{"formula": "orthorhombic K2Li2SnTe4", "sg": "Fmm2", "case": "+3.6% (001) biaxial strain", "xc": "DFT-PBEsol", "remark": "doubtful", "mean electronic relative permittivity": 6.644, "long-wavelength refractive index (mean over directions)": 2.578}
{"formula": "rhombohedral In3Al2P4As", "sg": "R3m", "xc": "sX-LDA", "computed smallest direct gap [eV]": 1.413}
{"formula": "orthorhombic BeHg2Te3", "sg": "Cmc2_1", "xc": "DFT-PBEsol", "remark": "without LO-TO splitting", "highest zone-center phonon [cm-1]": 448}
{"formula": "Cs2B2ZrO6", "sg": "R-3m", "xc": "DFT-PBEsol", "remark": "doubtful: it relaxed to a cell whose proportions differ from the given one's by over 8%", "electron effective mass [m_e]": 0.99}
{"formula": "monoclinic Pb2Cd2SeSTe2", "sg": "Pm", "xc": "DFT (LDA)", "remark": "without LO-TO splitting", "highest zone-center phonon [cm-1]": 186}
{"formula": "RuPd2NiGe2", "sg": "P-4m2", "xc": "hybrid DFT (HSE06)", "volume [Å³/atom]": 14}
{"formula": "tetragonal Ti4TaMo3Al2", "sg": "P4mm", "xc": "DFT-PBEsol", "elastic constant C33 [GPa]": 228.8, "elastic constant C44 [GPa]": 36.69, "Poisson's ratio (Hill average)": 0.353, "longitudinal speed of sound in a polycrystal [km/s]": 5.489, "transverse speed of sound in a polycrystal [km/s]": 2.619, "elastic Debye temperature [K]": 349.4}
{"formula": "monoclinic CoC2N2S2", "sg": "C2/m", "case": "P = 0.5 GPa", "xc": "hybrid DFT (HSE06)", "computed band gap [eV]": 2.7, "measured": "CoC2N2S2 (C2/m) at ambient pressure: band gap = 3.2 eV (powder, diffuse reflectance)"}
{"formula": "cubic BNbO4", "sg": "F-43m", "xc": "r2SCAN+D3(BJ)-ATM", "formation energy [eV/atom]": -2.6}
{"formula": "hexagonal yttrium disilicide", "case": "+3.6% [1-100] uniaxial strain", "xc": "HISS", "remark": "doubtful", "energy relative to the unstrained cell [meV/atom]": -11.10}
{"formula": "Zr4SeS", "sg": "C2/m", "xc": "DFT (r2SCAN)", "density of states within about 0.4 eV of the Fermi level [states/eV per atom]": 0.541, "highest zone-centre vibration of the computed cell [cm⁻¹]": 288.2, "energy of mixing from Zr2S and Zr2Se in the P63/mmc structure [meV/atom]": 10.41}
{"formula": "Mg2CdSe2Te", "sg": "Cmc21", "case": "-3% uniaxial strain along [100], other dimensions held", "xc": "DFT (r2SCAN)", "remark": "without LO-TO splitting", "highest zone-center phonon [cm-1]": 302}
{"formula": "hexagonal NaClF2", "sg": "P6_3/mmc", "xc": "DFT (r2SCAN)", "formation energy [eV/atom]": -1.8}
{"formula": "Ag2Al2Se3S", "sg": "C2", "xc": "hybrid DFT (HSE06)", "mean distance from Se to its 4 nearest neighbours [Å]": 2.537, "mean distance from S to its 4 nearest neighbours [Å]": 2.423}
{"formula": "AlB2-type calcium disilicide", "sg": "P6/mmm", "case": "P = 5 GPa", "xc": "WC", "density of states within about 0.2 eV of the Fermi level [states/eV per atom]": 0.471, "mean Fermi velocity [10⁵ m/s]": 6.650}
{"formula": "rhombohedral zinc(II) oxide", "sg": "R3m", "xc": "r2SCAN+rVV10", "volume [Å³/atom]": 12, "measured": "ZnO (P63mc): volume = 11.80 Å³/atom (diffraction)"}
{"formula": "tetragonal Zr2PtAu", "sg": "P4/mmm", "xc": "hybrid DFT (HSE06)", "remark": "doubtful: it includes the strain energy of another functional's geometry", "formation energy [eV/atom]": -0.7}
{"formula": "tetragonal CaLiPb", "sg": "I4/mmm", "xc": "PET-OMAD-S (machine-learned potential)", "bulk modulus [GPa]": 29}
{"formula": "monoclinic Al3Ga2Sb2As3", "sg": "Cm", "xc": "DFT-PBEsol", "remark": "without LO-TO splitting", "highest zone-center phonon [cm-1]": 349}
{"formula": "TiN", "sg": "P-6m2", "xc": "LAK", "magnetic moment [μB/atom]": 0.4}
{"formula": "tetragonal AuIn3As2Te2", "sg": "P-4m2", "case": "P = 6 GPa", "xc": "DFT-PBEsol", "remark": "without LO-TO splitting", "highest zone-center phonon [cm-1]": 239}
{"formula": "monoclinic ScIn2AlO6", "sg": "C2/m", "xc": "DFT-PBEsol", "volume [Å³/atom]": 11}
{"formula": "orthorhombic cesium lead tribromide", "case": "-0.8% [010] uniaxial strain", "xc": "DFT-PBEsol", "energy relative to the unstrained cell [meV/atom]": 0.139, "uniaxial stress, positive in tension [GPa]": -0.152}
{"formula": "3R-silver gallium oxide", "case": "under biaxial strain of -3% in the (0001) plane, other dimensions fixed", "xc": "hybrid DFT (HSE06)", "computed band gap [eV]": 2.1, "measured": "unstrained AgGaO2 (R-3m): optical gap = 2.4 eV (powder, optical onset)"}